Calculated properties

Mg3BN3 in P63/m was studied in PET-OMat-S (machine-learned potential), where its atomic volume equals 10.3 Å3/atom. As measured, Mg3BN3 (P63/mmc) has a volume of 12.46 Å³/atom (diffraction).